monoclinic Sr2GeI2 (P21/m) was studied in r2SCAN+rVV10, where its density equals 4.60 g cm⁻³, its energy above the convex hull of competing phases equals 3 meV atom⁻¹ and its cohesion energy equals 3.63 eV/atom. Within DFT (r2SCAN), cubic Zn13Rb (Fm-3c) is found to have a bulk modulus of 75 GPa. hexagonal IrCo5 (P-62m) was studied in DFT (r2SCAN), where its average volume per atom equals 11.4 Å3/atom. Within hybrid DFT (HSE06), HgGeF6 (R-3) is found to have a m*_DOS,e (HSE06) of 0.56 m_0, an n-type Fermi surface complexity factor Nv*K* from HSE06 of 1, a HSE06 electron effective mass along the lightest direction of 0.52 m_0, a maximum eigenvalue of the electron effective mass tensor at the HSE06 level of 0.59 m_0, an assured electron complexity factor (HSE06) of 1 and an assured DOS mass md* for electrons from HSE06 of 0.56 m_0. hexagonal TaSnTe2 (P-6m2) was studied in r2SCAN+rVV10, where its average volume per atom equals 28.1 Å3/atom. LiCu2Sn (P63/mmc) (spin-orbit: if heavy) was studied in the Boltzmann equation for a metal (on r2SCAN's electron-phonon coupling, with PBEsol's spin-orbit correction), where its electron-phonon resistivity ρe-ph at room temperature equals 7.54 uOhm cm, its ρph(300 K) along the best-conducting direction (r2SCAN, SOC-corrected where applicable) equals 7.01 uOhm cm, its ratio of worst-direction to best-direction resistivity in r2SCAN, after any SOC correction equals 1.12, its electron mean free path λ at room temperature (r2SCAN, with any SOC correction) equals 18.8 nm, its Drude relaxation time at room temperature (r2SCAN, with any spin-orbit correction) equals 17.5 fs and its r2SCAN resistivity of a square wire of width 8 nm at room temperature, including any spin-orbit correction equals 17.4 uOhm cm. cubic Gd2Ge2O7 (temperature: 300) was studied in Boltzmann equation in PET-OMat, on a structure that the potential relaxed and DFT didn't, where its average phonon broadening relative to mode frequency at room temperature from the BTE with a machine-learning force field equals 2.83 %, its wave-like tunneling fraction of κL at room temperature from the Boltzmann transport equation with a machine learning potential equals 14.96 %, its relative contribution of four-phonon processes to the scattering of heat-carrying modes at room temperature, from the Boltzmann transport equation with a machine-learned potential equals 11.9 % and its phonon MFP at 50% of cumulative κL at room temperature from the Boltzmann transport equation with an MLIP equals 27.3 nm. Within a photodiode's simulation (drift-diffusion from r2SCAN and HSE06, with an input set by hand), HgGe2O5 (Pbam) (wavelength: 355, thickness: 2000, diameter: 80, bias: 5, gap: HSE06, bands: semilocal, hole mobility: 12.3) (remark: with an input set by hand) is found to have a bandwidth (BW) as a photodiode of 6.17 GHz, a photodiode quantum efficiency (QE) at 355 nm of 100 %, an efficiency-bandwidth product of 6.15 GHz and a saturation current density J_sat of 736.4 A/cm². rhombohedral Mo3HfDy4O14 (R-3) was studied in r2SCAN+U, where its average volume per atom equals 12.5 Å3/atom. Within r2SCAN+rVV10, the (211) surface of Hg4Sn23 (I-43m) (remark: may be polar) is found to have a surface energy of 0.67 J/m². Within r2SCAN+U, Pt2TiO6 (Pnnm) is found to have a Γ_4ph/Γ_total of heat-carrying phonons at room temperature (r2SCAN+U, BTE) of 5.4 %. Within r2SCAN+rVV10, the monoclinic SnCs2Te4(100) surface (C2) is found to have a surface energy of 0.19 J/m². The (210) surface of SiPF7 (P213) was studied in r2SCAN+rVV10, where its surface energy equals 0.10 J/m². Within DFT (r2SCAN), Mn5GeO12 (Cmmm) is found to have an average volume per atom of 9.2 Å3/atom. orthorhombic ThSbI (Pmmn) was studied in optB86b-vdW, where its heat of formation equals -0.84 eV/atom. Within Meep, on r2SCAN+U with the gap of HSE06, monoclinic CuO is found to have a wire-grid extinction ratio (ER) at λ = 248 nm of 20.6 dB and a wire-grid transmission for the passed polarisation at 248 nm of 52 %. the tetragonal Mo2W3Mg5Sr10O30(110) surface (I4/m) was studied in DFT (r2SCAN), where its surface energy equals 1.29 J/m². Within DFT (r2SCAN), tetragonal Mn2BPN4 (I-4) (temperature: 300) is found to have a relative weight of four-phonon processes in the scattering of heat-conducting phonons at room temperature (r2SCAN Boltzmann transport) of 3.5 % and a phonon mean-free-path at a normalised accumulated thermal conductivity of 0.5 at room temperature (Peierls–Boltzmann equation, r²SCAN) of 293.9 nm. monoclinic BiCs2Sb (P21/c) was studied in hybrid DFT (HSE06), where its theoretical lowest direct bandgap equals 0.98 eV and its theoretical Eg (with SOC) equals 0.81 eV. Nd2BeO4 (Pna21) was studied in DFT (r2SCAN), where its bulk modulus equals 132 GPa. rhombohedral ScYLiNaSeS3 (R3m) was studied in DFT (r2SCAN), where its bulk modulus equals 51 GPa. Within hybrid DFT (HSE06), orthorhombic Bi2InK3 (Ibam) is found to have a theoretical lowest direct bandgap of 0.74 eV. tetragonal CoNb7Ti2Hf2 (P4/mmm) was studied in DFT (r2SCAN) (remark: the magnetic order is undecided), where its total magnetic moment per atom equals 0.00 μB per atom. Within DFT (r2SCAN), Rh2TeO6 (P42/mnm) is found to have an average volume per atom of 10.9 Å3/atom. orthorhombic Al5CuWTa (Pmm2) was studied in r2SCAN, with independent particles, where its film k at 365 nm equals 2.85 and its film refractive index at 365 nm equals 3.78. Within DFT (r2SCAN), trigonal Nb3TeBr3Cl4 (P3m1) is found to have an electronic contribution to the dielectric constant from r2SCAN of 5.92. triclinic GaHgSi5As3 (P1) was studied in r2SCAN+rVV10, where its bulk modulus equals 81 GPa. Within r2SCAN+rVV10, tetragonal ZrPbTl2Se4 (I-42m) is found to have an average volume per atom of 29.9 Å3/atom. Experimentally, ZrPbTl2Se4 (C2/c) has a volume of 27.93 Å³/atom (296 K, diffraction). Within HSEsol, orthorhombic Tl2Si2O5 (Pbcn) is found to have a theoretical band gap of 2.87 eV. Within r2SCANh, hexagonal Ga2SrAs2O (P63mc) is found to have a high-frequency relative permittivity of 7.72, a min. optical phonon freq. (Γ point) of 41 cm^-1 and a highest Γ-point phonon frequency including LO–TO splitting of 659 cm^-1. Within DFT (r2SCAN), Tm2BiO2 (I4/mmm) is found to have an average volume per atom of 19.2 Å3/atom. Within DFT (r2SCAN), cubic Tl2Hf6O (Fm-3m) is found to have an average volume per atom of 19.6 Å3/atom.